Simulation summary

crystal	symmetry	case	theory	result	measured
Ta₂BaSi₄O₁₄	Cmm2	-	a learned potential, harmonic, on a structure that the potential relaxed and DFT didn't	MLIP-predicted lowest ω_opt(Γ) (< 0 if imaginary) 10 1/cm; ω_max(Γ) (MLIP, no LO-TO splitting) 1252 1/cm; MLIP-predicted frequency of the softest cell-doubling mode (negative for an unstable mode) -39 1/cm; frequency of the most unstable phonon mode with a machine-learned interatomic potential (negative, or 0 if all modes are stable) -39 1/cm; maximum phonon frequency (machine-learning potential) 1313 1/cm	-
Au₃NiY₄	Pmm2	-	r2SCAN	mass density 9.09 g/cm^3; signed distance to the hull of all other phases (positive above) 12 meV per atom; cohesive energy 4.71 eV atom⁻¹; D(E_F) 0.63 per eV per atom	-
Ni₃K₆Sb₂P₄	Cmcm	-	r2SCAN	total magnetic moment per atom 0.00 Bohr magnetons per atom	-
cubic ZnO₂	-	-	r2SCAN+rVV10	bulk modulus K 170 GPa	ZnO2 (Pa-3): bulk modulus 174 GPa (nanostructure, compression to 36 GPa at room temperature)
TiO₂	P3̄1m	-	HSE06	high-frequency dielectric constant 6.09; lowest zone-center optical phonon frequency -186 1/cm; highest zone-centre phonon wavenumber with the longitudinal-optical (LO) correction 822 1/cm	TiO2 (rutile, P42/mnm): electronic permittivity 7.37 (weighted mean over directions)
PtNa₂Ge₃	P6₃/mmc	spin-orbit: if heavy	Eliashberg theory (on r2SCAN's linear response, with PBEsol's spin-orbit correction)	r2SCAN superconducting coherence length in the clean limit, including any spin-orbit correction 944 nm; λ_ep⟨(ħω)²⟩ in r²SCAN, including any correction for spin–orbit coupling 100 meV²	-
CoMn₂	P3̄m1	-	r2SCAN	shear modulus of elasticity 70 GPa; E-modulus 172 GPa	-
delafossite CuScO2	R-3m	-	r2SCAN	high-frequency dielectric constant ε_∞ used in the polaron model 5.50; static dielectric constant used in the polaron calculation 12.6	-
Si2OS3	P-31m	-	r2SCAN+rVV10	bulk modulus K 25 GPa	-
Pd₅Li₆As	C2/m	-	r2SCAN	intrinsic resistivity at 300 K 13.6 micro-ohm cm	-
BeGaBO4	I-4	-	r2SCAN	mass density 4.23 g/cm^3; signed distance to the hull of all other phases (positive above) 146 meV per atom; cohesive energy 5.83 eV atom⁻¹	-
Th₃N₄	I4̄3d	-	r2SCAN+rVV10	calculated minimum direct band gap 2.11 eV	-
V₃TaB₆	Amm2	pair: Ta V	a learned potential, in random cells that it relaxed and DFT didn't	ordering energy from a machine-learning potential, with cells relaxed by the potential rather than by DFT -4 meV per atom	-
LiInGaAsS2	Imm2	-	TASK	calculated min. direct gap minus E_g (TASK mGGA) 0.00 eV	-
NbP₂	C2/m	-	r2SCAN	atomic volume 16.1 Å^3/atom	-
PtNi₈	I4/mmm	-	r2SCAN	maximum local magnetic moment 0.87 μ_B; magnetization 0.76 T; magnitude of the spin polarization at the Fermi level 76 %; energy gain of the FM state over the most stable alternative spin configuration 65 meV per magnetic atom	-